At the r2SCAN level, orthorhombic Sr<sub>3</sub>Y<sub>2</sub>P<sub>4</sub> [Cmcm, no. 63] shows a cell volume per atom of 28.6 Å³ per atom.

At the r2SCAN+rVV10 level, rhombohedral AlGeTe [R-3m, no. 166] shows a cell volume per atom of 28.1 Å³ per atom.

At the r2SCAN level, monoclinic BaNiC [C2/m, no. 12] shows a cell volume per atom of 19.7 Å³ per atom.

At the r2SCAN+rVV10 level, monoclinic YBe[BO<sub>3</sub>(OH)](OH) [P2<sub>1</sub>/c, no. 14] shows a cell volume per atom of 8.2 Å³ per atom.

At the r2SCAN level, ZnMn3O4 [I-42m] shows a cell volume per atom of 12.6 Å³ per atom.

At the r2SCAN+rVV10 level, tetragonal Ti<sub>2</sub>AuZnSb<sub>3</sub> [P4<sub>2</sub>/mmc, no. 131] shows a cell volume per atom of 20.6 Å³ per atom.

According to r2SCAN, monoclinic LaTa<sub>2</sub>NbN<sub>6</sub> [P2<sub>1</sub>/c, no. 14] has a cell volume per atom of 13.1 Å³ per atom.

According to r2SCAN+rVV10, ZnAu3GaSe4 [P2/m] has a cell volume per atom of 23.4 Å³ per atom.

According to HSE06, monoclinic SrCoO<sub>2</sub>F [P2<sub>1</sub>, no. 4] has a cell volume per atom of 12.5 Å³ per atom.

At the r2SCAN+rVV10 level, orthorhombic LaMg<sub>2</sub>MnGaP<sub>4</sub> [Pnma, no. 62] shows a cell volume per atom of 22.2 Å³ per atom.

According to r2SCAN, InMo2N3 [P-6m2] has a cell volume per atom of 11.9 Å³ per atom.

In the lab, ScCo2Sn (Fm-3m) shows a volume of 14.81 Å³/atom (diffraction). According to r2SCAN, tetragonal ScCo<sub>2</sub>Sn [I4/mmm, no. 139] has a cell volume per atom of 15.0 Å³ per atom.